Cu3CrF8 (space group C2) was studied in r2SCAN+U (remark: has imaginary modes), where its most negative vibrational frequency of the lattice equals -65 cm^-1.

Within r2SCAN+SOC, rhombohedral CdS (cadmium sulfide) (space group R3m) is found to have an intrinsic carrier conc. (T = 900 K) of 1.9e+15 cm⁻³.

L10 IrMn was studied in DFT (PBEsol), where its 300 K current-weighted mean free path of conduction electrons equals 14 nm and its absolute spin polarisation of the current equals 0.0 %.

rhombohedral AgPSi (space group R3m) was studied in DFT (r2SCAN) (remark: signs depend on the cell's orientation), where its piezoelectric coefficient e15 equals -0.08 C m⁻², its piezoelectric coefficient e22 equals 0.07 C m⁻², its piezoelectric coefficient e31 equals -0.03 C m⁻² and its piezoelectric coefficient e33 equals 0.25 C m⁻².

Within r2SCAN+U, TmVO3 (space group Pnma) (at 300 K) is found to have an a-axis lattice thermal conductivity of a single 100 nm grain of 4.0 W/mK, a lattice contribution to the thermal conductivity along b within one grain of size 100 nm of 3.9 W/mK and an intragranular κ_lat along the c axis (grain size 100 nm) of 3.9 W/mK.

monoclinic Cl3O7Pr3Si2 (space group P21) (at 300 K) was studied in DFT (r2SCAN), where its upper cut-off frequency enclosing 50% of the integrated spectral thermal conductivity κ(ω) for 100 nm grains equals 47 cm^-1 and its upper cut-off frequency enclosing 90% of the integrated spectral thermal conductivity κ(ω) for 100 nm grains equals 225 cm^-1.

Within DFT (r2SCAN), tetragonal Ag2FeS4Sn (space group I-42m) is found to have an average on-site force constant of Ag of 47 N/m, an average on-site force constant of Fe of 124 N/m, an average on-site force constant of Sn of 199 N/m and an average on-site force constant of S of 124 N/m.

Within DFT (r2SCAN), rhombohedral AgO2Y (space group R-3m) is found to have an ω_LO,max of 647 cm^-1.

tetragonal ClFYb (space group P4/nmm) was studied in DFT (r2SCAN), where its distance between the nearest ytterbium and fluorine atoms equals 2.39 angstrom and its distance between the nearest ytterbium and chlorine atoms equals 2.93 angstrom.

chalcopyrite-type zinc germanium phosphide was studied in DFT (r2SCAN), where its dω/dP of the highest-frequency phonon equals 6.1 cm-1/GPa, its Grüneisen constant of the highest-frequency vibration equals 1.31, its minimum mode Grüneisen parameter for frequencies at or above 50 cm-1 equals -0.6 and its bulk modulus B equals 85 GPa. In the lab, it shows a bulk modulus of 79 GPa (energy-dispersive x-ray diffraction in a diamond anvil cell).

Within DFT (r2SCAN), SrCu2Ge2 (space group I4/mmm) is found to have a vibrational contribution to the free energy at 50 K of 25 meV/atom, a vibrational contribution to the free energy at 100 K of 21 meV/atom, a vibrational contribution to the free energy at 200 K of -1 meV/atom, a vibrational contribution to the free energy at 298 K of -34 meV/atom, a vibrational contribution to the free energy at 600 K of -180 meV/atom and a vibrational contribution to the free energy at 1000 K of -433 meV/atom.

Holes in the valence band of monoclinic V2O5 (vanadium pentoxide) (space group C2/m) was studied in r2SCAN+SOC, where its Seebeck coefficient at 900 K and a carrier concentration of 1e+18 cm⁻³ equals 840 μV/K, its Seebeck coefficient at 900 K and a carrier concentration of 1e+19 cm⁻³ equals 642 μV/K, its Seebeck coefficient at 900 K and a carrier concentration of 1e+20 cm⁻³ equals 443 μV/K and its Seebeck coefficient at 900 K and a carrier concentration of 1e+21 cm⁻³ equals 246 μV/K.